Simulation summary

crystal, space group, system, observed, functional, calculated band gap Eg [eV]
MoO2Cl2, Cc, -, -, SCAN+rVV10, 2.33
I6PbTlY, "P312, trigonal", -, -, PBE0, 4.55
Al2AsB3N4, "Imm2, orthorhombic", -, -, HSE06, 1.28
FH3K2Mg, "Immm, orthorhombic", under 1.5 GPa, -, HSE06, 4.78
wurtzite gallium phosphide, "P63mc, hexagonal", "(11-20) plane strained biaxially by +1.5%, remaining dimensions unchanged", "GaP (P63mc): band gap 2.19 eV (nanostructure, film, 10 K, photoluminescence excitation)", sX-LDA, 1.69
PtV5, "P-1, triclinic", -, -, HSE12, 0.00
Cu3W4, "P6/mmm, hexagonal", -, -, HSE06, 0.00
B2GaS6Sr, "R-3, rhombohedral", -, -, LDA, 0.00
Al2Ga3P2Sb3, "R3m, rhombohedral", -, -, r²SCAN, 0.64
H2InN, "P3m1, trigonal", -, -, r2SCAN+rVV10, 2.24
CsGaS2, "R-3m, rhombohedral", in the unit cell of CsScS2, -, TASK, 2.38
TlBiSe2, R3m, -, -, evGW0@r2SCAN, 0.90